Simulation summary

According to r2SCAN+D3(BJ), 8H-ZnS ((10$\bar{1}$0) in-plane biaxial strain of -1.2%) has a mean atomic volume of 19 A^3/atom. When unstrained ZnS (8-layer polytype, P63mc) is measured, the volume is 19.71 Å³/atom (diffraction).

According to optB88-vdW, GeSe (Pmn2$_{1}$) has a mean atomic volume of 24 A^3/atom. In the lab, GeSe (Pnma) shows a volume of 22.91 Å³/atom (diffraction).

According to EAM (force field), TiPd$_{7}$ (Fm$\bar{3}$m) ((001) in-plane biaxial strain of -1.5%) has a mean atomic volume of 15 A^3/atom.

According to OFR2, Ag$_{3}$InGa$_{2}$O$_{6}$ (C2/m) has a mean atomic volume of 13 A^3/atom.

According to PBEsol, alpha-SrSiO3 (C2/c) (-1.6% biaxial strain in the (100) plane) has a mean atomic volume of 14 A^3/atom. Experimentally, unstrained SrSiO3 (C2/c) has a volume of 14.87 Å³/atom (293 K, diffraction).

According to TM, MgGa$_{2}$Se$_{4}$ (P$\bar{4}$2m) has a mean atomic volume of 25 A^3/atom.

At the EDIP (force field) level, hexagonal diamond Si (P63/mmc) shows a mean atomic volume of 20 A^3/atom. Measurements on Si (Fd-3m) find a volume of 20.02 Å³/atom (298 K, diffraction).

At the rVV10 level, LaAuZnSb$_{2}$ (P3m1) shows a mean atomic volume of 29 A^3/atom.

According to r2SCAN, CsKGa$_{2}$Pb$_{2}$ (P4mm) has a mean atomic volume of 35 A^3/atom.

According to PET-OMat-S (machine-learned potential), Mg$_{3}$CuAl$_{3}$Si$_{2}$ (P$\bar{6}$2m) has a mean atomic volume of 17 A^3/atom.

According to PBEsol, In$_{3}$AlSe$_{6}$ (R3) ((0001) in-plane biaxial strain of -1.5%) has a mean atomic volume of 24 A^3/atom.

According to r2SCAN, Au2CuSbSe4 (I-42m) has a mean atomic volume of 25 A^3/atom.

According to HSE06, NaLi$_{3}$Sr$_{2}$Se$_{4}$ (Cm) has a mean atomic volume of 24 A^3/atom.

At the optB86b-vdW level, NO$_{2}$ (P$\bar{1}$) (at 4 GPa) shows a mean atomic volume of 11 A^3/atom. Experiment gives NO2 (P21/c) at ambient pressure a volume of 13.54 Å³/atom (228 K, diffraction).

At the PBEsol level, Mg$_{5}$Se$_{3}$Te$_{2}$ (Imm2) shows a mean atomic volume of 29 A^3/atom.

According to PBEsol, V$_{5}$Al (Cmmm) (at 5 GPa) has a mean atomic volume of 13 A^3/atom.